DFT results

When ReIrGeSi2 in #60 (temperature: 300) is calculated with r²SCAN, the lattice thermal conductivity in its best direction at 300 K by the Boltzmann equation in r2SCAN is 5.89 W/(m K), the mean lattice thermal conductivity with one isotope of each element at 300 K by the Boltzmann equation in r2SCAN is 5.29 W/(m K), the share of the heat-carrying phonons' scattering that is by four-phonon collisions at 300 K by the Boltzmann equation in r2SCAN is 7.0 %, the free path beyond which half of the heat is carried at 300 K by the Boltzmann equation in r2SCAN is 77.0 nm, the lattice thermal conductivity along a at 300 K by the Boltzmann equation in r2SCAN is 4.78 W/(m K) and the lattice thermal conductivity along b at 300 K by the Boltzmann equation in r2SCAN is 4.98 W/(m K).
We ran r²SCAN on CuNi8F24 in Pmmm and found that its resistivity times mean free path is 36.9 10⁻¹⁶ Ω m², its resistivity times mean free path, along the best axis is 34.1 10⁻¹⁶ Ω m², its resistivity times mean free path, along the worst axis is 43.2 10⁻¹⁶ Ω m² and its spin polarisation of the current, negative for the minority spin is 100 %.
We ran r²SCAN on LaCd2 in #191 (remark: the magnetic order is undecided) and found that its net magnetic moment is 0.0 μB per atom.
When LiNi2P2 in #139 is calculated with r²SCAN, the volume is 13 Å³ per atom. In the lab, it shows a volume of 13.04 Å³/atom (diffraction).
We ran r²SCAN on the (203) facet of RuPt5 in #123 and found that its surface energy is 2.0 J/m².
When HgIn3C2 in #51 is calculated with r²SCAN, the density is 7.24 g/cm³, the cohesive energy is 3.78 eV/atom and the states at Fermi level is 0.30 per eV per atom.
We ran r2SCAN+U on inverse spinel nickel gallate in #74 (temperature: 300) (remark: without scattering by spins) and found that its lattice thermal conductivity in its best direction at 300 K by the Boltzmann equation in r2SCAN+U is 36.68 W/(m K), its mean lattice thermal conductivity with one isotope of each element at 300 K by the Boltzmann equation in r2SCAN+U is 37.09 W/(m K), its lattice thermal conductivity along a at 300 K by the Boltzmann equation in r2SCAN+U is 36.64 W/(m K), its lattice thermal conductivity along b at 300 K by the Boltzmann equation in r2SCAN+U is 36.68 W/(m K) and its lattice thermal conductivity along c at 300 K by the Boltzmann equation in r2SCAN+U is 36.16 W/(m K). In the lab, NiGa2O4 (alloy, Fd-3m) shows a thermal conductivity of 4 W/(m K) (film, 40 nm, 295 K, time-domain thermoreflectance) and a thermal conductivity of 9 W/(m K) (film, 50 nm, 295 K, time-domain thermoreflectance).
When Ca2CdBi2 in #36 is calculated with r2SCAN+rVV10, the formation energy is -0.8 eV per atom.
We ran HSE on Sn2Ge3PI in Fdd2 (temperature: 300) and found that its share of the heat-carrying phonons' scattering that is by four-phonon collisions in HSE06 at 300 K is 22 % and its free path beyond which half of the heat is carried at 300 K by the Boltzmann equation in HSE06 is 5.7 nm.
When Er3Al5O12 in Ia-3d is calculated with PBE0, the volume is 11 Å³ per atom. As measured, it has a volume of 10.72 Å³/atom (102 K, diffraction).
When CdP2 in Pna21 is calculated with evGW0 from r2SCAN, the least direct gap by evGW0 is 2.60 eV. When CdP2 (P43212) is measured, the band gap is 2.02 eV (single crystal, 293 K).
We ran r²SCAN on Ca5Si2N6 in #12 and found that its volume is 14 Å³ per atom. In experiments on Ca5Si2N6 (C2/m), the volume is 14.34 Å³/atom (293 K, diffraction).